Calculated properties

K4MnMo3O12 (potassium manganese molybdenum oxide) in #2 by r²SCAN+U -> enthalpy of formation -2.17 eV/atom
Rb3Ru2O6 in R3 by r2SCAN -> enthalpy of formation -1.44 eV/atom
ScMg2Pd3 in Cmmm by r2SCAN -> enthalpy of formation -0.80 eV/atom
Al2S2BrCl in #8 by r²SCAN+rVV10 -> enthalpy of formation -1.37 eV/atom
V4Ru4Pt5 intermetallic in #87 by r2SCAN -> enthalpy of formation -0.35 eV/atom
BaPa2Se5 (barium protactinium selenide) in #140 by r²SCAN+rVV10 -> enthalpy of formation -1.89 eV/atom
K3YU2Te6 (potassium yttrium uranium telluride) in #12 by r²SCAN+rVV10 -> enthalpy of formation -1.39 eV/atom
AcMo2O7F in #13 by r2SCAN -> enthalpy of formation -2.68 eV/atom
In5Se6 (indium selenide) in #12 by r²SCAN+rVV10 -> enthalpy of formation -0.63 eV/atom
Y2ScRhPd2Sn3 in #38 by r2SCAN -> enthalpy of formation -0.96 eV/atom
Sr3AuGa intermetallic in #12 by r2SCAN -> enthalpy of formation -0.49 eV/atom
Cu in #191 by r2SCAN -> enthalpy of formation 0.08 eV/atom
Ni2FeGe (nickel iron germanide) in #216 by r2SCAN -> enthalpy of formation -0.09 eV/atom; vs experimental value: Ni2FeGe (alloy, Pm-3m): formation enthalpy = -103.2 kJ/mol (high-temperature direct reaction calorimetry)
NbFe4Rh intermetallic in #216 by r2SCAN -> enthalpy of formation -0.09 eV/atom
CmSeCl in #62 by r2SCAN -> enthalpy of formation -2.25 eV/atom
CsRb3Cu2As2 (cesium rubidium copper arsenide) in #6 by r²SCAN+rVV10 -> enthalpy of formation -0.42 eV/atom
RbIn2PuBr6 (rubidium indium plutonium bromide) in #1 by r²SCAN+rVV10 -> enthalpy of formation -1.43 eV/atom
Mg3Ag2Ga4Al2 in P-3m1 by r2SCAN -> enthalpy of formation -0.08 eV/atom
BaAu2InSn intermetallic in #129 by r2SCAN -> enthalpy of formation -0.63 eV/atom
Sc2Ir5SnSi2 (scandium iridium tin silicide) in #127 by r2SCAN -> enthalpy of formation -0.89 eV/atom
Co4Ir intermetallic in #87 by r2SCAN -> enthalpy of formation 0.02 eV/atom
Rb8Ni3O8 (rubidium nickel oxide) in #12 by r²SCAN+U -> enthalpy of formation -1.25 eV/atom
TiFe4Zn intermetallic in #216 by r2SCAN -> enthalpy of formation -0.04 eV/atom
cubic SnP2O7 in #205 by r2SCAN -> enthalpy of formation -2.19 eV/atom